Simulation summary

compound & symmetry & case & experiment & theory & remark & result \\
\hline
Mo6 Na9 O24 Sc1 & R-3 & (11-20) facet & - & r2SCAN & - & surface formation energy 0.41 J m-2 \\
Bi1 Sb1 Se2 Te1 & R3m & - & - & r2SCAN+rVV10 & - & mean atomic volume 30.0 Å³ per atom \\
Ba1 Co1 O5 Sm2 & Imm2 & - & - & HSE06 & 4f levels left out & computed bandgap 3.18 eV \\
Sr4BiNTe & I4mm & - & - & perturbation theory (r2SCAN) & - & electronic contribution to the dielectric constant as entered in AMSET 7.2 \\
Zr3Cu2Zn & Fd-3m & - & - & r2SCAN & - & second-largest principal plasma energy ħω_p as a fraction of the largest 1; solar absorptance of a flat surface 36 %; T_vis (daylight, 10 nm thick film) 22 %; quasi-static Q_LSPR (−ε1/ε2) at 555 nm 0.48; reflectance at 555 nm 64 %; polarization-dependent reflectance difference (555 nm) 0 points \\
Sb2TeS2 & R3m & - & - & vdW-DF-cx & - & mean atomic volume 26.2 Å³ per atom \\
V8Ni & I4/mmm & (310) surface, no spin & - & r2SCAN & - & surface formation energy 2.88 J m-2 \\
As1 Sb1 Se3 & Pnma & - & - & HSE06 & - & computed bandgap 0.92 eV \\
InAsTe3 & P21/m & (100) surface & - & r2SCAN & - & surface formation energy 0.03 J m-2 \\
Sn1 Y1 Zr1 & P4/nmm & - & - & r2SCAN & - & charge-current spin polarization Pj (majority spin positive) 3 %; ħω_p (minimum over directions) 1.42 eV; ωp (maximum over directions) 3.06 eV; resistivity × mean free path (ρλ) 25.8 10⁻¹⁶ Ω m²; resistivity–mean free path product along the most favorable axis 19.5 10⁻¹⁶ Ω m²; highest ρλ among the transport axes 72.4 10⁻¹⁶ Ω m² \\
Fe2 Ga3 Mn4 & P-3m1 & u: 3.0, j: 0.3, double counting: fixed, bands: r2scan, kelvin: 600, wavelength: 5000 & - & r2SCAN+DMFT at 600 K with U = 3 eV, J = 0.3 eV and a fixed double counting, paramagnetic, from the conductivity under 0.5 eV & - & plasma energy from the DMFT conductivity integrated up to 0.5 eV 4.39 eV \\
Mg1 Pd2 & Pnma & - & - & r2SCAN & - & mean atomic volume 15.3 Å³ per atom \\
ZnSn3Nb2O9 & Cm & - & - & r2SCAN & - & mean atomic volume 14.4 Å³ per atom \\
As1 Cu1 Ge1 Hf1 & P4/nmm & gap: HSE06 & - & Meep, on r2SCAN & - & mask-induced best-focus difference between two pitches 6.9 nm; dense-line contrast of the mask 93.8 % \\
LiNbO3-type ZnSnO3 & - & temperature: 300, mass of: Zn, mass: 24.3 & - & Boltzmann equation in r2SCAN, with Zn's mass set to 24.3 & - & average lattice thermal conductivity at room temperature (BTE, r2SCAN) with the atomic mass of one element changed 9.68 W/m-K; largest eigenvalue of κ_lat (r2SCAN, phonon BTE, T = 300 K, one element's mass altered) 10.44 W/m-K; minimum over directions of the lattice thermal conductivity κl at room temperature from r2SCAN Boltzmann transport with mass substitution on one element 9.30 W/m-K; r2SCAN-BTE phonon thermal conductivity anisotropy factor (highest/lowest direction) at room temperature after changing the atomic mass of one element 1.12; direction-averaged κL at room temperature without isotope scattering (r2SCAN phonon BTE, modified atomic mass for one element) 9.79 W/m-K; mean relative phonon linewidth at room temperature (BTE, r2SCAN, one element's mass changed) 1.90 % \\
Br2 Cu1 Rb1 & C2/c & donors: 10, acceptors: 10, bias: 0.3 & - & HSE06 with spin-orbit coupling & - & computed offset of the lowest direct gap above the band gap 0.00 eV; electron density-of-states effective mass on the n side 0.33 m_e \\
Ge2 W1 & Pnma & - & - & r2SCAN & - & charge-current spin polarization Pj (majority spin positive) 0.00 %; ħω_p (minimum over directions) 1.47 eV; ωp (maximum over directions) 1.81 eV; resistivity × mean free path (ρλ) 73.6 10⁻¹⁶ Ω m²; resistivity–mean free path product along the most favorable axis 58.7 10⁻¹⁶ Ω m²; highest ρλ among the transport axes 87.1 10⁻¹⁶ Ω m² \\
S5 Se1 Y5 & C2/m & - & - & r2SCAN & - & mean atomic volume 23.4 Å³ per atom \\
SrTa2O6 & Pbcn & - & SrTa2O6 (Pnma): band gap = 4.4 eV (powder, diffuse-reflection absorption spectroscopy) & HSE06 & - & computed bandgap 6.06 eV \\
Bi3 In1 Te6 & R3m & - & - & HSE06 & without spin-orbit coupling & computed bandgap 0.49 eV \\
Cl1 N1 Si1 & Pca2_1 & - & - & HSE06 & - & computed smallest direct gap 7.00 eV \\
ordered AlSb0.5As0.5 & P-4m2 & (100) facet & - & r2SCAN & - & surface formation energy 0.70 J m-2 \\
Bi1 In1 Sn1 & I4_1md & - & - & r2SCAN+rVV10 & - & net magnetization 0.00 μB/atom \\
Fe3 Mn5 & Cmmm & - & - & r2SCAN & - & modulus of rigidity (G) 66 GPa; elastic modulus 168 GPa \\
Zn4(P2S6)3 & C2/m & - & - & phonons at Γ and the response to a field (r2SCAN+rVV10) & - & static dielectric constant εs (AMSET input) 6.5; effective polar optical phonon energy 37 meV \\
O6 Rb1 Sc1 Se2 & R-3 & - & - & r2SCAN & - & ΔHf -1.80 eV atom⁻¹ \\
tetragonal chalcocite (Cu2S) & - & - & density = 5.93 g/cm³ (tetragonal, quenched high-pressure form, specific gravity); Cu2S (phase not stated): cohesive energy = 3.55 eV per atom (heats of formation) & r2SCAN & - & calculated density 6.05 g/cm^3; formation energy ΔEcp relative to the most competing phases 25 meV/atom; cohesive energy 3.78 eV atom⁻¹ \\
Mo1 Ru1 Zr2 & Fm-3m & - & - & r2SCAN & - & mean atomic volume 17.8 Å³ per atom \\
Ce2 N3 Sr1 & P6_3/mmc & (10-12) facet & - & r2SCAN & - & surface formation energy 1.03 J m-2 \\
Al10 La1 Ru2 & Cmcm & - & - & r2SCAN & - & net magnetization 0.00 μB/atom \\
SrGeSe2 & P21/c & - & - & HSE06 & - & computed smallest direct gap 2.11 eV; computed band gap in the presence of spin-orbit coupling 2.10 eV \\
B3 Cd4 Lu1 O10 & Cm & - & - & r2SCAN & - & bulk modulus K 131 GPa \\